How well do first-principles methods describe wurtzite ZnS?

### C13
| source | value | notes |
|---|---|---|
| HSE06 | 43.12 GPa | calculated |
| PBEsol | 46.74 GPa | calculated |
| revPBE | 34.2 GPa | calculated |
| r2SCAN+D3 | 47.4 GPa | calculated |
| r2SCANh | 45.8 GPa | calculated |
| rVV10 | 39 GPa | calculated |
| MS2 | 47.6 GPa | calculated |
| r2SCAN | 44.84 GPa | calculated |
| MACE-MPA-0 (machine-learned potential) | 37.48 GPa | calculated |
| vdW-DF3-opt2 | 42.2 GPa | calculated |
| PBE | 38.65 GPa | calculated |
| PBE0 | 44.1 GPa | calculated |
| LDA | 51.76 GPa | calculated |
| PBEsol+D3(BJ) | 64.08 GPa | calculated |
| expt. | 50.9 GPa | - |
| expt. | 45 GPa | single crystal, ultrasonic |
| expt. | 46 GPa | single crystal, ultrasonic |

### Lattice constant a
| source | value | notes |
|---|---|---|
| r2SCANh | 3.809 Å | calculated |
| r2SCAN0 | 3.81 Å | calculated |
| LDA | 3.739 Å | calculated |
| r2SCAN-L | 3.812 Å | calculated |
| HSEsol | 3.791 Å | calculated |
| OFR2 | 3.787 Å | calculated |
| HSE06 | 3.834 Å | calculated |
| HSE06+D3 | 3.785 Å | calculated |
| r2SCAN+rVV10 | 3.791 Å | calculated |
| BEEF-vdW | 3.863 Å | calculated |
| PBE | 3.846 Å | calculated |
| B3LYP | 3.883 Å | calculated |
| PBEsol | 3.783 Å | calculated |
| PBE0 | 3.831 Å | calculated |
| expt. | 3.823 Å | 2H wurtzite, pure end member of linear composition fit |
| expt. | 3.81 Å | wurtzite |
| expt. | 3.814 Å | wurtzite |
| expt. | 3.82 Å | hexagonal |

### Poisson's ratio
| source | value | notes |
|---|---|---|
| r2SCAN | 0.304 | calculated |
| revTPSS | 0.314 | calculated |
| PBE0 | 0.303 | calculated |
| LDA | 0.314 | calculated |
| PBEsol | 0.312 | calculated |
| Stillinger-Weber (force field) | 0.372 | calculated |
| optB88-vdW | 0.304 | calculated |
| AM05 | 0.299 | calculated |
| MS2 | 0.312 | calculated |
| PET-OMat-S (machine-learned potential) | 0.294 | calculated |
| rVV10 | 0.303 | calculated |
| WC | 0.304 | calculated |
| PBE | 0.296 | calculated |
| HSE06 | 0.302 | calculated |
| expt. | 0.31 | single crystal |

### Band gap
| source | value | notes |
|---|---|---|
| CAM-B3LYP, on the r2SCAN structure | 6.15 eV | calculated |
| GW (G0W0 from r2SCAN) | 3.76 eV | calculated |
| r2SCAN+rVV10 | 2.78 eV | calculated |
| GW (G0W0 from PBE) | 3.41 eV | calculated |
| DSH | 4.00 eV | calculated |
| GW (G0W0 from PBEsol) | 3.40 eV | calculated |
| LDA | 2.12 eV | calculated |
| PBEsol | 2.15 eV | calculated |
| mBJ | 3.81 eV | calculated |
| PBE0 | 4.03 eV | calculated |
| HSE06 | 3.44 eV | calculated |
| MS-PBEl | 2.60 eV | calculated |
| r2SCAN | 2.79 eV | calculated |
| r2SCAN0 | 4.45 eV | calculated |
| expt. | 3.91 eV | 2H, 2 K, gap at Gamma |
| expt. | 3.87 eV | - |

### Density
| source | value | notes |
|---|---|---|
| PBE | 4.005 g/cm³ | calculated |
| HSE06 | 4.05 g/cm³ | calculated |
| PBEsol | 4.203 g/cm³ | calculated |
| r2SCAN+rVV10 | 4.18 g/cm³ | calculated |
| LDA | 4.329 g/cm³ | calculated |
| HSEsol | 4.19 g/cm³ | calculated |
| r2SCAN | 4.13 g/cm³ | calculated |
| HSE06+D3 | 4.2 g/cm³ | calculated |
| r2SCANh | 4.13 g/cm³ | calculated |
| expt. | 4.09 g/cm³ | wurtzite 2H, X-ray density |
| expt. | 4.084 g/cm³ | wurtzite 2H, X-ray density |
| expt. | 4.089 g/cm³ | wurtzite 2H, X-ray density |
| expt. | 4.101 g/cm³ | 2H |

### Lattice constant c
| source | value | notes |
|---|---|---|
| LDA | 6.141 Å | calculated |
| revTPSS | 6.259 Å | calculated |
| PBE+D3 | 6.233 Å | calculated |
| rVV10 | 6.33 Å | calculated |
| PBE | 6.307 Å | calculated |
| r2SCAN | 6.245 Å | calculated |
| r2SCANh | 6.243 Å | calculated |
| revPBE+D3 | 6.212 Å | calculated |
| HSE06+D3 | 6.206 Å | calculated |
| HSE06 | 6.278 Å | calculated |
| PBE0 | 6.271 Å | calculated |
| PBEsol | 6.211 Å | calculated |
| SCAN | 6.227 Å | calculated |
| r2SCAN0 | 6.242 Å | calculated |
| expt. | 6.24 Å | wurtzite 2H |